Calculated properties

compound	symmetry	functional	remark	cell volume per atom [Å3/atom]	experimental value
Ti$_{3}$Si$_{2}$Ge$_{4}$	C2, no. 5	HISS	-	14.8	-
BaPbTi$_{2}$O$_{6}$	Pmm2, no. 25	DFT (r2SCAN)	-	12.8	-
CoRh$_{2}$Se$_{3}$S	R$\bar{3}$m, no. 166	SevenNet-0 (machine-learned potential)	-	18.5	-
IrCoGe2	Fm-3m	DFT (r2SCAN)	-	13.7	-
L-Mg$_{2}$NF	-	WC	-	11.2	volume = 11.00 Å³/atom (diffraction)
Ca$_{2}$Bi$_{3}$	C2/m, no. 12	DFT (r2SCAN)	-	32.4	-
K$_{3}$NbSe$_{2}$Te$_{2}$	Fmm2, no. 42	PET-OMat-S (machine-learned potential)	-	37.8	-
LuCuIn	P$\bar{6}$2m, no. 189	MACE-MPA-0 (machine-learned potential)	-	20.3	-
Al$_{2}$Si$_{2}$O$_{7}$	C2/m, no. 12	r²SCAN+D3(BJ)	-	9.7	-
Ti$_{2}$FePtN	Cmmm, no. 65	DFT (PBEsol)	doubtful: it relaxed to a cell whose proportions differ from the given one's by over 8%	12.2	-
CaNiAl	Pbcm, no. 57	SevenNet-l3i5 (machine-learned potential)	-	19.3	-
GdNiPd$_{3}$In	R3m, no. 160	SevenNet-0 (machine-learned potential)	-	17.6	-
MoIr5	Amm2	SevenNet-0 (machine-learned potential)	-	14.7	-
Ba$_{2}$Sn$_{3}$O$_{8}$	C2/m, no. 12	DFT (PBEsol)	-	16.1	-
Li$_{4}$SeO$_{5}$	C2/c, no. 15	DFT (PBEsol)	-	9.7	-
Mo3WTe8	Pm	HSE06+D3(BJ)	-	23.3	-
MgSc$_{2}$Ni	P4/mmm, no. 123	PET-OMat-S (machine-learned potential)	-	19.8	-
BaBiS2F	P4/nmm	DFT (PBEsol)	-	24.1	-
CoNi	P-6m2	EAM (force field)	-	11.0	-
ZrNb$_{3}$C$_{3}$	R3m, no. 160	DFT (PBEsol)	-	12.7	-
Mo2S3Se	Pmc21	rVV10	-	19.2	-
ordered Ba0.5Ca0.5O	Pnma	MACE-MPA-0 (machine-learned potential)	-	18.3	-
Mo$_{4}$CoGaSe$_{7}$S	R3m, no. 160	DFT (r2SCAN)	-	20.1	-
Pb$_{2}$OPo	P4/nmm, no. 129	PET-MAD-S 1.6 (machine-learned potential)	-	28.7	-